First-principles data

RTP (RbTiO(PO4)) was studied in r2SCAN0, where its K_0 equals 96 GPa.
Within HSE06 hybrid DFT, fluorite-type SrCl2 (Fm-3m, #225) is found to have a K_0 of 36 GPa. When it is measured, the bulk modulus is 36.81 GPa (fluorite, 298 K, adiabatic, from single-crystal constants, Brillouin scattering elastic constants).
the calcium copper oxide Ca2CuO3 (Immm, #71) was studied in revPBE+D3, where its K_0 equals 116 GPa.
the lithium iodide LiI (Fm-3m, #225) (using the r2SCAN-rVV10 relaxed structure) was studied in RPA, where its K_0 equals 22 GPa. Experiment gives LiI (Fm-3m) a bulk modulus of 18.8 GPa (NaCl type).
Within vdW-DF-cx, under hydrostatic pressure, 2H-SnS2 (P-3m1, #164) is found to have a K_0 of 23 GPa. In experiments on it, the bulk modulus is 29 GPa (berndtite, single crystal, linear P-V fit to 5 GPa, static compression).
Within r2SCAN meta-GGA, CaWO4 (I41/a) is found to have a K_0 of 84 GPa. Experimentally, it has a bulk modulus of 74 GPa (scheelite, powder, ADXRD in diamond-anvil cell).
Within r2SCAN, Reuss's bound at 300 K, La2Zr2O7 (Fd-3m) is found to have a K_0 of 163 GPa. Experiment gives it a bulk modulus of 168 GPa (powder, synchrotron XRD in a diamond anvil cell).
Within vdW-DF3-opt2, rutile NiF2 (P42/mnm, #136) is found to have a K_0 of 119 GPa. In experiments on NiF2 (P42/mnm), the bulk modulus is 120.7 GPa (adiabatic).
the gadolinium iron oxide GdFeO3 (Pnma, #62) was studied in optB88-vdW, under hydrostatic pressure, where its K_0 equals 173 GPa. Experimentally, it has a bulk modulus of 182 GPa (GdFeO3-type perovskite, isothermal, from high-pressure compression).
Within rev-vdW-DF2, MnV2O4 (Fd-3m) is found to have a K_0 of 171 GPa.
the nickel silicide Ni31Si12 (P321, #150) was studied in r2SCANh, where its K_0 equals 229 GPa.
Within revTPSS, cubic Sc2O3 (Ia-3, #206) is found to have a K_0 of 174 GPa. In experiments on Sc2O3 (Ia-3), the bulk modulus is 198 GPa (single crystal, equation of state).
Within DFT-LDA, rocksalt ZrN is found to have a K_0 of 285 GPa. As measured, it has a bulk modulus of 248 GPa.
fluorite-type AuIn2 was studied in r2SCAN0, where its K_0 equals 74 GPa.
Er (P63/mmc, #194) was studied in vdW-DF2, where its K_0 equals 45 GPa. When it is measured, the bulk modulus is 44.4 GPa (CRC handbook value).
Within optB86b-vdW, alpha-ZrW2O8 is found to have a K_0 of 94 GPa. Experiment gives it a bulk modulus of 72.5 GPa (cubic).